DFT results

CuF3 (P6322), -1% biaxial strain in the (10-10) plane; HSE; computed lowest direct band-gap energy E_dir 0.399 eV; strain energy per atom -60.13 meV/atom; half-trace of the in-plane stress tensor (compression negative) -0.528 GPa
ordered Cs₀.₅Rb₁.₅KTlTe₂ (No. 6); PBE0-1/3; computed lowest direct band-gap energy E_dir 3.381 eV; Hill shear modulus 3.53 GPa; E_Hill 9.56 GPa; Poisson's ratio (Hill) 0.352; longitudinal sound velocity v_l (polycrystalline) 1.960 km s⁻¹; shear sound speed (polycrystalline) 0.938 km s⁻¹
BeZn4STe4 (I-4); HISS; computed lowest direct band-gap energy E_dir 3.134 eV
ordered Sn₀.₅Ge₀.₅Se₀.₅Te₀.₅ (No. 11), +2% strain along [010], no Poisson relaxation; HSE (remark: doubtful: the step to a band edge, which was taken from another method's bands, may not hold here); computed lowest direct band-gap energy E_dir 0.906 eV
YCuSe₂ (No. 166); DSH; computed lowest direct band-gap energy E_dir 4.248 eV
ordered Sn₀.₁₂₅Si₀.₈₇₅ (No. 8), (001) in-plane biaxial strain of -1.6%; B3PW91; computed lowest direct band-gap energy E_dir 1.573 eV
CsKTe (No. 129); MVS; computed lowest direct band-gap energy E_dir 3.104 eV
ordered In₀.₅Al₀.₅Sb (No. 115); HSE; computed lowest direct band-gap energy E_dir 1.194 eV
ordered PbS₀.₂Te₀.₈ (No. 160); GW (G0W0 from r2SCAN); computed lowest direct band-gap energy E_dir 1.627 eV
Ba6SSe3Te2 (C2/m); HSE; computed lowest direct band-gap energy E_dir 2.575 eV; orientationally averaged effective hole mass (harmonic average) 0.497 m_0
BaPdO₃ (No. 194); PBE0; computed lowest direct band-gap energy E_dir 4.172 eV
ordered Sc₀.₅Ga₀.₅N (No. 129); B1WC; computed lowest direct band-gap energy E_dir 1.471 eV
Al3NP2 (P-4m2), -1.5% uniaxial strain along [001]; r2SCANh; computed lowest direct band-gap energy E_dir 1.368 eV; strain energy per atom 1.079 meV/atom; applied uniaxial stress (σ > 0 for tension) -1.341 GPa
LiIrS₂ (No. 156); GW (G0W0 from r2SCAN); computed lowest direct band-gap energy E_dir 2.241 eV
K3SbSe3 (R3m), on the lattice of K3SbTe3; HSE; computed lowest direct band-gap energy E_dir 3.001 eV
CsLiMgS2 (I-4m2); CAM-B3LYP; computed lowest direct band-gap energy E_dir 7.515 eV
La₄Sc₂O₉ (No. 164); r2SCAN+D3(BJ)-ATM; computed lowest direct band-gap energy E_dir 3.326 eV
TlGaCl₂F₄ (No. 12); HSE; computed lowest direct band-gap energy E_dir 2.742 eV
ordered Mg₀.₂Hg₀.₈Se₀.₂Te₀.₈ (No. 44), under 2 GPa pressure; LC-ωPBE; computed lowest direct band-gap energy E_dir 4.796 eV
barium indate (Ba₂In₂O₅) (No. 14), at the lattice parameters of Ba₂Bi₂O₅; HSE; computed lowest direct band-gap energy E_dir 2.356 eV [expt.: Ba2In2O5 (Ima2): optical gap = 2.94 eV (at an unstated temperature, by diffuse reflectance spectroscopy, on a polycrystal)]
NaMgAsO₄ (No. 82), under 5 GPa pressure; LDA; computed lowest direct band-gap energy E_dir 4.454 eV
Na₂TiTeO₆ (No. 146), (0001) in-plane biaxial strain of -1.6%; HSE; computed lowest direct band-gap energy E_dir 4.720 eV; strain energy per atom 6.275 meV/atom; half-trace of the in-plane stress tensor (compression negative) -5.128 GPa
SrPb₃O₄ (No. 107); HSE; computed lowest direct band-gap energy E_dir 3.325 eV
magnesium nitride (Mg₃N₂) (No. 194), (0001) in-plane biaxial strain of +2%; mBJ; computed lowest direct band-gap energy E_dir 2.531 eV [expt.: unstrained Mg3N2 (Ia-3): band gap = 2.8 eV]